GFN1-xTB (tight binding) run on In4P3N (P-43m), +0.8% biaxial strain in the (001) plane finished: volume = 24.4 Å³ per atom
EAM (force field) run on tetragonal CuZr2 (remark: doubtful: it relaxed to a cell whose proportions differ from the given one's by over 8%) finished: volume = 18.4 Å³ per atom [measured: volume 19.33 Å³/atom (diffraction)]
GGA-PBE run on SiO2 (C2/c), -0.8% biaxial strain in the (010) plane finished: volume = 15.2 Å³ per atom [measured: unstrained SiO2 (C2/c): volume 17.22 Å³/atom (diffraction)]
GGA-PBE run on CuO (P4_2/mmc), +2% biaxial strain in the (001) plane finished: volume = 11.6 Å³ per atom [measured: unstrained CuO (C2/c): volume 10.11 Å³/atom (diffraction)]
GFN1-xTB (tight binding) run on N8Ti7Zr (P2/m) finished: volume = 9.2 Å³ per atom
GGA-PBEsol run on Se3W (P4/nmm) finished: volume = 33.5 Å³ per atom
r2SCAN meta-GGA run on AlLaO3 (P3m1) finished: volume = 12.6 Å³ per atom [measured: AlLaO3 (Pm-3m): volume 11.08 Å³/atom (diffraction)]
GGA-PBE run on AlCaCdSi2 (P3m1) finished: volume = 22.7 Å³ per atom